Computed values

When a (110) film of Co (about 8 Å thick, with Cu for the outermost Co) is calculated with r²SCAN, the magnetization M is 1.2 μ_B/atom.

When the (010) surface of BaCoMnGe₂ in Fdd2 (5.3 Å film) is calculated with r²SCAN, the magnetization M is 0.9 μ_B/atom.

We ran GGA-PBE on Fe₃Ni₂ in C2/m and found that its magnetization M is 1.8 μ_B/atom. Measurements on Fe0.6Ni0.4 (alloy, Fm-3m) find a saturation moment per atom of 1.673 μB (5 K, SQUID magnetometry).

When Co2MnWP2 in Pmn21 is calculated with WC, the magnetization M is 0.6 μ_B/atom.

When HfZrTi₂VN₅ in Imm2 is calculated with GGA-PBEsol, the magnetization M is 0.0 μ_B/atom.

We ran revPBE on the (100) surface of Co₃Cu in I4/mmm (5.2 Å film) and found that its magnetization M is 1.3 μ_B/atom.

We ran LDA on the (110) surface of V₂MnFe in P4/mmm (6.0 Å film) and found that its magnetization M is 0.1 μ_B/atom.

We ran GGA-PBEsol on the (010) surface of CoFe in P2₁/m (9.9 Å film) and found that its magnetization M is 2.2 μ_B/atom.

When ZnVF5 in C2/c is calculated with SCAN, the magnetization M is 0.3 μ_B/atom.

We ran LDA on Ti3AlCrN5 in Cm and found that its magnetization M is 0.1 μ_B/atom.

When vanadium(III) oxide chloride in Pmmn is calculated with GGA-PBEsol, the magnetization M is 0.7 μ_B/atom.

We ran LDA on a slab model of the (0001) surface of nickel (about 12 Å thick, with Co for the outermost Ni) and found that its magnetization M is 1.0 μ_B/atom.

We ran LDA on the (100) surface of tetragonal diiron arsenide in P4/nmm (7.3 Å film) and found that its magnetization M is 1.5 μ_B/atom.

We ran GGA-PBE on the (110) surface of MnFe₂Co in P4mm (8.0 Å film) and found that its magnetization M is 2.2 μ_B/atom.

When Fe2Co6PdPtNi6 in I-42m is calculated with GGA-PBE, the magnetization M is 1.2 μ_B/atom.

We ran r²SCAN on a (11-20) film of NiCu (about 7 Å thick ({110} on the underlying cubic axes), with Pt for the outermost Cu) and found that its magnetization M is 0.4 μ_B/atom.

When B2 iron rhodium is calculated with LDA, the magnetization M is 2.0 μ_B/atom. Experimentally, it has a saturation moment per atom of 1.85 μB (CsCl-type, polycrystal, 52.0 at.% Rh; high-temperature ferromagnetic phase, extrapolated to 0 K, magnetization).

When a slab model of the (001) surface of Sr₂FeO₄ (about 12 Å thick (on the ordered crystal's own axes), with Mg for the outermost Sr) is calculated with GGA-PBEsol, the magnetization M is 0.5 μ_B/atom.

We ran PBE+D3 on Mg₂CdZn₂CuO₆ in Cm and found that its magnetization M is 0.1 μ_B/atom.

When PdNi₃ in Pmmn is calculated with GGA-PBEsol, the magnetization M is 0.6 μ_B/atom. In experiments on Ni0.75Pd0.25 (alloy, Fm-3m), the saturation moment per atom is 0.59 μB.

We ran GGA-PBE on Ni₂Cu₅ in R-3m and found that its magnetization M is 0.1 μ_B/atom.

We ran GGA-PBE on the (110) surface of fct CoPt (7.5 Å film) and found that its magnetization M is 1.2 μ_B/atom.

We ran LDA on a sheet of 1T-CrTe2 in P-3m1 (2 layers) and found that its magnetization M is 0.8 μ_B/atom.

We ran GGA-PBE on α-Sr₂CrO₄ and found that its magnetization M is 0.3 μ_B/atom.